In the lab, Cr2Se3 (R-3) shows an ordered moment of 2.6 μB (for Cr, 6.5 K, quoted from the magnetic structure study of Adachi et al.). According to r²SCAN, rhombohedral chromium sesquiselenide in #148 has a highest magnetic moment on any atom of 3.02 μB, a net magnetization of 0.68 T, a Fermi-level spin polarization magnitude of 100 % and an energy by which FM order is favored over the best competing order of 17 meV per magnetic atom.

According to r2SCAN+rVV10, TiNbIn in I4mm has a highest magnetic moment on any atom of 0.58 μB, a net magnetization of 0.00 T, a Fermi-level spin polarization magnitude of 0.0 % and an energy by which FM order is favored over the best competing order of -5.1 meV per magnetic atom.

According to r²SCAN, FeN<sub>4</sub> (iron tetranitride) in #227 has a highest magnetic moment on any atom of 2.33 μB, a net magnetization of 0.14 T, a Fermi-level spin polarization magnitude of 100 % and an energy by which FM order is favored over the best competing order of 93 meV per magnetic atom.

At the r²SCAN level, CuFe<sub>2</sub>Ge in #123 shows a highest magnetic moment on any atom of 2.80 μB, a net magnetization of 0.00 T, a Fermi-level spin polarization magnitude of 0.0 % and an energy by which FM order is favored over the best competing order of -15 meV per magnetic atom.

At the r2SCAN+rVV10 level, Ca2La3Ge3 in P63/mcm shows a highest magnetic moment on any atom of 0.08 μB, a net magnetization of 0.05 T, a Fermi-level spin polarization magnitude of 45 % and an energy by which FM order is favored over the best competing order of 33 meV per magnetic atom.

According to r²SCAN, FeP<sub>4</sub>Pt in #14 has a highest magnetic moment on any atom of 1.06 μB, a net magnetization of 0.00 T, a Fermi-level spin polarization magnitude of 0.0 % and an energy by which FM order is favored over the best competing order of -38 meV per magnetic atom.

At the r²SCAN level, FeSiZr in #62 shows a highest magnetic moment on any atom of 2.35 μB, a net magnetization of 0.51 T, a Fermi-level spin polarization magnitude of 45 % and an energy by which FM order is favored over the best competing order of 26 meV per magnetic atom.

At the r²SCAN level, CuMg<sub>3</sub>O<sub>4</sub> in #221 shows a highest magnetic moment on any atom of 0.39 μB, a net magnetization of 0.00 T, a Fermi-level spin polarization magnitude of 0.0 % and an energy by which FM order is favored over the best competing order of -7.9 meV per magnetic atom.

At the r²SCAN level, PScZr in #62 (remark: the magnetic order is undecided) shows a highest magnetic moment on any atom of 0.07 μB, a net magnetization of 0.03 T, a Fermi-level spin polarization magnitude of 30 % and an energy by which FM order is favored over the best competing order of 1 meV per magnetic atom.

According to r2SCAN+rVV10, CdCl2-type manganous chloride has a highest magnetic moment on any atom of 4.43 μB, a net magnetization of 0.00 T and an energy by which FM order is favored over the best competing order of -4 meV per magnetic atom.

At the r²SCAN level, K2Pt in I4/mcm shows a highest magnetic moment on any atom of 0.07 μB, a net magnetization of 0.03 T, a Fermi-level spin polarization magnitude of 19 % and an energy by which FM order is favored over the best competing order of 4.9 meV per magnetic atom.

At the r2SCAN+rVV10 level, Cl<sub>6</sub>LiU in #148 (remark: the magnetic order is undecided) shows a highest magnetic moment on any atom of 1.09 μB, a net magnetization of 0.06 T and an energy by which FM order is favored over the best competing order of 0.0 meV per magnetic atom.

At the HSE level, MnNi<sub>3</sub>O<sub>4</sub> in #65 shows a highest magnetic moment on any atom of 4.19 μB, a net magnetization of 0.00 T and an energy by which FM order is favored over the best competing order of -93 meV per magnetic atom.

According to r²SCAN, B<sub>4</sub>Mn<sub>2</sub>Ta in #71 has a highest magnetic moment on any atom of 2.35 μB, a net magnetization of 0.88 T, a Fermi-level spin polarization magnitude of 20 % and an energy by which FM order is favored over the best competing order of 61 meV per magnetic atom.

According to r²SCAN, Pt<sub>6</sub>ScV in #225 has a highest magnetic moment on any atom of 1.67 μB, a net magnetization of 0.11 T, a Fermi-level spin polarization magnitude of 44 % and an energy by which FM order is favored over the best competing order of 68 meV per magnetic atom.

According to r²SCAN, Mo<sub>2</sub>NaS<sub>4</sub> in #58 (remark: the magnetic order is undecided) has a highest magnetic moment on any atom of 0.25 μB, a net magnetization of 0.00 T, a Fermi-level spin polarization magnitude of 0.0 % and an energy by which FM order is favored over the best competing order of -2 meV per magnetic atom.

According to r²SCAN, Hg<sub>2</sub>K<sub>2</sub>SbSn in #187 (remark: the magnetic order is undecided) has a highest magnetic moment on any atom of 0.14 μB, a net magnetization of 0.03 T, a Fermi-level spin polarization magnitude of 56 % and an energy by which FM order is favored over the best competing order of 0.0 meV per magnetic atom.

According to r2SCAN+rVV10, KPo<sub>2</sub>Yb in #164 has a highest magnetic moment on any atom of 0.49 μB, a net magnetization of 0.00 T, a Fermi-level spin polarization magnitude of 0.0 % and an energy by which FM order is favored over the best competing order of -7.5 meV per magnetic atom.

According to r²SCAN, FeMn<sub>2</sub>Ni<sub>2</sub> in #139 has a highest magnetic moment on any atom of 3.61 μB, a net magnetization of 0.00 T, a Fermi-level spin polarization magnitude of 0.0 % and an energy by which FM order is favored over the best competing order of -72 meV per magnetic atom.

At the r²SCAN level, CrP<sub>4</sub>V<sub>3</sub> in #187 shows a highest magnetic moment on any atom of 0.97 μB, a net magnetization of 0.00 T, a Fermi-level spin polarization magnitude of 0.0 % and an energy by which FM order is favored over the best competing order of -29 meV per magnetic atom.

According to r²SCAN, LaCoSn2 in Cmcm has a highest magnetic moment on any atom of 1.32 μB, a net magnetization of 0.00 T, a Fermi-level spin polarization magnitude of 0.0 % and an energy by which FM order is favored over the best competing order of -113 meV per magnetic atom.

According to r²SCAN, MoS<sub>3</sub>V in #11 has a highest magnetic moment on any atom of 1.66 μB, a net magnetization of 0.00 T, a Fermi-level spin polarization magnitude of 0.0 % and an energy by which FM order is favored over the best competing order of -125.5 meV per magnetic atom.

According to r²SCAN, GeMn<sub>3</sub>S<sub>4</sub> in #221 has a highest magnetic moment on any atom of 4.32 μB, a net magnetization of 0.00 T and an energy by which FM order is favored over the best competing order of -106 meV per magnetic atom.

According to r2SCAN+U, Cr<sub>5</sub>In<sub>3</sub>O<sub>12</sub> in #199 has a highest magnetic moment on any atom of 2.49 μB, a net magnetization of 0.79 T and an energy by which FM order is favored over the best competing order of 19 meV per magnetic atom.

At the r²SCAN level, Li<sub>3</sub>O<sub>4</sub>Os in #65 shows a highest magnetic moment on any atom of 0.77 μB, a net magnetization of 0.00 T, a Fermi-level spin polarization magnitude of 0.0 % and an energy by which FM order is favored over the best competing order of -13 meV per magnetic atom.

At the r²SCAN level, GaK<sub>7</sub>RbSn in #156 shows a highest magnetic moment on any atom of 0.07 μB, a net magnetization of 0.01 T and a Fermi-level spin polarization magnitude of 0.0 %.

According to r²SCAN, inverse Heusler AlCoFe<sub>2</sub> has a highest magnetic moment on any atom of 2.77 μB, a net magnetization of 1.54 T, a Fermi-level spin polarization magnitude of 56 % and an energy by which FM order is favored over the best competing order of 102 meV per magnetic atom.

At the r2SCAN+rVV10 level, C<sub>3</sub>O<sub>5</sub>Ti<sub>7</sub> in #156 (remark: the magnetic order is undecided) shows a highest magnetic moment on any atom of 0.53 μB, a net magnetization of 0.06 T, a Fermi-level spin polarization magnitude of 26 % and an energy by which FM order is favored over the best competing order of 0.0 meV per magnetic atom.

At the r²SCAN level, CdGe<sub>3</sub>Sr<sub>4</sub> in #25 shows a highest magnetic moment on any atom of 0.03 μB, a net magnetization of 0.01 T and a Fermi-level spin polarization magnitude of 10 %.

At the r²SCAN level, Be<sub>3</sub>Cu<sub>2</sub>Fe in #123 shows a highest magnetic moment on any atom of 2.36 μB, a net magnetization of 0.42 T, a Fermi-level spin polarization magnitude of 9 % and an energy by which FM order is favored over the best competing order of 5.6 meV per magnetic atom.

At the r²SCAN level, WC-type TaC in P-6m2 shows a highest magnetic moment on any atom of 0.26 μB, a net magnetization of 0.33 T, a Fermi-level spin polarization magnitude of 10 % and an energy by which FM order is favored over the best competing order of 31.7 meV per magnetic atom.

At the r²SCAN level, LaYS in P4/nmm shows a highest magnetic moment on any atom of 0.18 μB, a net magnetization of 0.07 T, a Fermi-level spin polarization magnitude of 18 % and an energy by which FM order is favored over the best competing order of 23 meV per magnetic atom.